Simulation summary

CaZn3O4 (I-42m)
functional: DFT-PBEsol
mean electron effective mass: 0.26 electron masses

ScGe2SbTe5 (P3m1)
functional: DFT-PBE
calculated smallest direct gap: 0.415 eV

Ga<sub>2</sub>AlN<sub>3</sub> (No. 9), -1% biaxial strain in the (001) plane
functional: vdW-DF-cx
hole mass (harmonic mean over directions): 0.481 m_e

body-centered cubic elemental tantalum
functional: DFT-r2SCAN
volume: 18 Å³ per atom
experiment: volume = 18.01 Å³/atom (diffraction)

Zr<sub>3</sub>Te<sub>2</sub>S (No. 155), +0.8% biaxial strain in the (0001) plane
functional: PET-OMat-S (machine-learned potential)
energy relative to the unstrained cell: 1.363 meV/atom
mean in-plane stress, positive in tension: 1.188 GPa

Ti<sub>2</sub>CS<sub>2</sub> (No. 139)
functional: PBE+D3(BJ)
lattice constant a: 4.048 Å
density: 3.444 g/cm³
mean distance to the nearest neighbour: 2.227 Å
shortest distance from C to its first shell of neighbours: 2.024 Å
longest distance from C to its first shell of neighbours: 2.024 Å

LiNiSn<sub>2</sub> (No. 164)
functional: MACE-MPA-0 (machine-learned potential)
formation energy: -0.2 eV per atom

SnSi5C6 (P3m1)
functional: PBE0@PBE
calculated band gap: 2.4 eV

InGa<sub>5</sub>N<sub>6</sub> (No. 146), -0.8% biaxial strain in the (11-20) plane
functional: GFN1-xTB (tight binding)
energy relative to the unstrained cell: 1.008 meV/atom
mean in-plane stress, positive in tension: -1.501 GPa

Sn4S5Te3 (Cm), +1.5% biaxial strain in the (100) plane
functional: PBE+D3(BJ)
calculated band gap: 0.0 eV

HfSnO<sub>4</sub> (No. 65), +3% uniaxial strain along [100]
functional: DFT-PBE
calculated band gap: 2.0 eV

CuGaF4 (Cmmm)
functional: DFT-PBEsol
remark: doubtful
mean distance to the nearest neighbour: 1.970 Å
lattice constant a: 6.730 Å
mean distance from the Ga site to its 6 nearest neighbours: 1.962 Å

ordered Zr<sub>0.75</sub>Hf<sub>0.25</sub>O<sub>2</sub> (No. 123)
functional: r²SCAN+SOC
volume: 11 Å³ per atom

CaCl2 (Pnnm), on the lattice of CaBr2
functional: DFT-PBE
calculated band gap: 5.2 eV
experiment: unstrained CaCl2 (Pnnm): band gap = 10.5 eV (single crystal, XPS and quantum yield)

Sn2ZrTiO6 (P4mm)
functional: PBEsol+U
calculated band gap: 1.4 eV

ordered Sn<sub>0.25</sub>Ge<sub>0.125</sub>Si<sub>0.625</sub> (No. 35)
functional: DFT-PBEsol
volume: 24 Å³ per atom

ordered InSe<sub>0.5</sub>S<sub>0.5</sub> (No. 186)
functional: PBE+D3(BJ)
formation energy: -0.5 eV per atom

Cs<sub>4</sub>TlF<sub>5</sub> (No. 12)
functional: SevenNet-l3i5 (machine-learned potential)
shear modulus (Hill average): 10.34 GPa
Young's modulus (Hill average): 26.59 GPa
Poisson's ratio (Hill average): 0.286
longitudinal speed of sound in a polycrystal: 2.620 km/s
transverse speed of sound in a polycrystal: 1.435 km/s
elastic Debye temperature: 157.8 K

Tb<sub>7</sub>Cr<sub>4</sub>B<sub>9</sub> (No. 12)
functional: DFT-PBE
volume: 17 Å³ per atom

Cu2O (Pn-3m)
functional: GW (G₀W₀@PBE)
calculated band gap: 0.8 eV
experiment: band gap = 2.2 eV (cuprite)

Fe<sub>2</sub>Co<sub>3</sub>Ni<sub>3</sub> (No. 115)
functional: DFT-r2SCAN
density of states within about 0.2 eV of the Fermi level: 0.624 states/eV per atom
spin polarisation near the Fermi level: -60.08 %
largest spin moment on one atom: 2.966 μB

AgLiH<sub>2</sub>O<sub>2</sub> (No. 6)
functional: DFT-PBEsol
volume: 10 Å³ per atom

ThPb<sub>3</sub> (No. 221)
functional: DFT-r2SCAN
lowest optical phonon at the zone centre (negative if imaginary): 67.67 cm⁻¹

Mo<sub>4</sub>S<sub>3</sub> (No. 166)
functional: DFT (LDA)
volume: 15 Å³ per atom

ZrSnS<sub>4</sub> (No. 156)
functional: rSCAN
remark: doubtful: it includes the strain energy of another functional's geometry
formation energy: -1.1 eV per atom

MgGa<sub>2</sub>GeN<sub>4</sub> (No. 82)
functional: DFT-PBEsol
calculated smallest direct gap: 1.939 eV

KScBr<sub>4</sub> (No. 65), +1.5% shear strain between [001] and [100]
functional: PBE0
calculated band gap: 4.5 eV

ordered Sr<sub>0.5</sub>Ca<sub>0.5</sub>O (No. 62)
functional: DFT-PBE
mean electron effective mass: 0.58 electron masses

MnCoB<sub>2</sub> (No. 31), +2.4% uniaxial strain along [001]
functional: DFT-PBE
lattice constant a: 3.006 Å
lattice constant b: 5.261 Å
lattice constant c: 4.108 Å
density: 6.926 g/cm³
mean distance to the nearest neighbour: 1.970 Å
shortest distance from B to its first shell of neighbours: 1.818 Å

Sn3SiC4 (P-43m), -0.8% biaxial strain in the (001) plane
functional: DFT (LDA)
lowest optical phonon at the zone centre (negative if imaginary): 141.9 cm⁻¹
mean electronic relative permittivity: 8.933
long-wavelength refractive index (mean over directions): 2.989

Ti<sub>3</sub>MoAl<sub>8</sub> (No. 44), +1.5% biaxial strain in the (001) plane
functional: MACE-MPA-0 (machine-learned potential)
volume: 16 Å³ per atom

PtSe, isolated sheet
functional: SevenNet-0 (machine-learned potential)
remark: without LO-TO splitting
highest zone-center phonon frequency: 208 cm⁻¹